First-principles data

At the HISS level, C2HfN5Nb6 (Imm2) (at 16 GPa) shows a calculated band gap of 0.00 eV.

According to HSE06, manganese(II) perrhenate (MnRe2O8) (P-3m1) (remark: not the ground state) has a calculated band gap of 3.49 eV.

At the r2SCAN level, AuGdOS (Cmme) shows a calculated band gap of 0.85 eV.

At the PBEsol level, TaNbPt8 (Cmmm) shows a calculated band gap of 0.00 eV.

According to M06-SX, AuCoO6Y2 (R-3) (remark: doubtful) has a calculated band gap of 2.00 eV.

According to HSE06, Mg2Pb5Se2Te5 (R3m) has a calculated band gap of 0.88 eV.

At the HSE06 level, Li4Ta3NbO12 (Im-3m) shows a calculated band gap of 3.54 eV. In the lab, LiNb0.25Ta0.75O3 (alloy, R3c) shows a band gap of 4.18 eV (diffuse reflectance).

At the HSE06 level, BaCu4P2 (R-3m) (-3% biaxial strain in the (0001) plane, other dimensions held) shows a calculated band gap of 0.00 eV.

At the HSE12s level, GaY (Cmcm) (+2% uniaxial strain along [100], other dimensions held) shows a calculated band gap of 0.00 eV.

According to HSE03, PtSiTa (F-43m) has a calculated band gap of 0.00 eV.

According to HISS+SOC, Au4Pd3Ti2 (C2/m) has a calculated band gap of 0.00 eV.

According to r2SCAN, YHO2 (P21/m) has a calculated band gap of 4.77 eV.

According to r2SCAN, AgBr4CuZn (P1) has a calculated band gap of 1.58 eV.

According to LDA, Al3B2InN6 (P3m1) (at 10 GPa) has a calculated band gap of 1.18 eV.

At the TM level, Ge2IrPtSi2 (R-3m) (+2.4% biaxial strain in the (0001) plane) shows a calculated band gap of 0.00 eV.

According to HSE06, Cu4KS3 (P4/mmm) (+2% biaxial strain in the (001) plane) has a calculated band gap of 0.00 eV. In the lab, unstrained Cu4KS3 (P4/mmm) shows a band gap of 0 eV (metallic, no gap).

According to r2SCAN, MgMnCu4Zn2 (P4/mmm) (+1.5% biaxial strain in the (100) plane) has a calculated band gap of 0.00 eV.

At the OFR2 level, Ag4Al3La2Si (P-4m2) shows a calculated band gap of 0.00 eV.

At the r2SCAN level, Ca2Cr3Ni3P6Sr (F222) shows a calculated band gap of 0.00 eV.

According to r2SCAN, Zn7S5SeTe (R3m) has a calculated band gap of 0.73 eV.

At the TPSS level, CrLa2P4Ru3 (P-4m2) shows a calculated band gap of 0.00 eV.

At the r2SCAN level, yttrium fluoride (YF3) (P6_3/mmc) shows a calculated band gap of 8.23 eV.

According to N12-SX, LiO6ScZr2 (R3) has a calculated band gap of 6.22 eV.

At the PBEsol level, Au3Ca2P (R-3m) (on the lattice of Ca2Rh3P) shows a calculated band gap of 0.00 eV.